With GGA-PBE, we obtain for tetragonal Cr4Fe5Ge4La (I4/mcm) a maximum atom-resolved spin moment of 1.870 μ_B.
Calculations on tetragonal C2HfNb (P4/mmm) with GGA-PBE yield a minimum optical phonon frequency ω_min at the Γ point (imaginary modes negative) of 185.7 cm^-1.
Calculations on monoclinic zinc pyroarsenate (C2/m) (ε_biax = +1.5% in the (100) plane) with PBE0@PBE yield a theoretical electronic band gap of 4.37 eV.
With CHGNet 0.3.0 (machine-learned potential), we obtain for cubic BaBiNaO6Ti (F-43m) (at p = 3 GPa) a V/N of 13.5 Å³/atom.
Calculations on Re2NiSn (Ama2) with PET-OMat-S (machine-learned potential) yield a bulk modulus B0 of 208 GPa.
Calculations on tetragonal F4KNaNi (I4mm) with GGA-PBEsol yield a V/N of 13.8 Å³/atom.
Calculations on K2NiF4-type Ba2S4Zr (ε_biax = +0.5% in the (001) plane) with HSE06@PBE yield a theoretical electronic band gap of 1.63 eV.
Calculations on SiGeC2 (P-6m2) (-1.5% biaxial strain in the (10-10) plane) with rev-vdW-DF2 (remark: without LO-TO splitting) yield a highest Γ-point phonon frequency of 931 cm^-1.
Calculations on orthorhombic LaO6Pb2Ta (Pmm2) with GGA-PBEsol yield a ΔHf of -2.26 eV/atom.
With MEAM (force field), we obtain for tetragonal CoFe7Ni6 (P4/mmm) (-1.2% axial strain in the [001] direction) a strain energy of 1.119 meV atom⁻¹ and a uniaxial tensile stress (negative in compression) of -2.530 GPa.
With HSE, we obtain for cubic potassium niobium oxide (ε_biax = +3% in the (001) plane) a theoretical electronic band gap of 2.53 eV.
With rev-vdW-DF2, we obtain for hexagonal ReSe4W (P-6m2) a ΔHf of -0.31 eV/atom.
Calculations on orthorhombic BaO6SnSrTi (Pmm2) with RPBE (remark: doubtful: it includes the strain energy of another functional's geometry) yield a ΔHf of -2.39 eV/atom.
Calculations on tetragonal AsCa2H (P4/mmm) with GGA-PBEsol yield a mass density of 3.054 g/cm^3, an avg. NN distance rNN of 2.522 angstrom, a lattice parameter a of 4.703 angstrom, a lattice parameter c of 3.837 angstrom and a mean distance d_avg of the 2 nearest atoms from the Ca site of 2.352 angstrom.
Calculations on tetragonal O9Pb3SnTi2 (P4/mmm) with PBE0 yield a theoretical minimum direct band gap of 3.665 eV.
With PET-OMAD-S (machine-learned potential), we obtain for tetragonal niobium phosphide (I41md) (ε = -3% along [110], all other strain components zero) a minimum optical phonon frequency ω_min at the Γ point (imaginary modes negative) of 175.7 cm^-1.
With DFT-LDA, we obtain for monoclinic CrOPdSe (Cm) (shear strain of +2.25% between the [010] and [100] directions) an avg. NN distance rNN of 2.057 angstrom, a distance from selenium to the closest atom in its first coordination shell of 2.335 angstrom and a longest Se–neighbour distance in the first coordination sphere of 2.425 angstrom.
Calculations on an atomically thin sheet of S5Sc2Sn2 (in the Sc2Ge2S5 lattice) with r²SCAN yield a N(E) within ~0.2 eV of EF of 0.112 states/eV per atom.
Calculations on orthorhombic BiCsO7V2 (Pmc21) with PBE+U yield a magnetic moment per atom of 0.00 Bohr magnetons per atom.
With r²SCAN+D3(BJ)-ATM, we obtain for SnSTe (P21/m) (+1% biaxial strain in the (010) plane) a N(E) within ~0.2 eV of EF of 0.205 states/eV per atom.
Calculations on trigonal C6HfNbW4 (P3m1) with WC yield a V/N of 10.7 Å³/atom.
With vdW-DF2, we obtain for LaLuO3 (R-3c) (remark: doubtful: it includes the strain energy of another functional's geometry) a ΔHf of -3.77 eV/atom.
Calculations on monoclinic Ag2H2OSe (Pm) with GGA-PBEsol yield a minimum optical phonon frequency ω_min at the Γ point (imaginary modes negative) of 44.79 cm^-1.
With MACE-MPA-0 (machine-learned potential), we obtain for cubic double perovskite barium zinc tungstate a V/N of 14.1 Å³/atom. Experimentally, Ba2ZnWO6 (Fm-3m) has a volume of 13.37 Å³/atom (diffraction).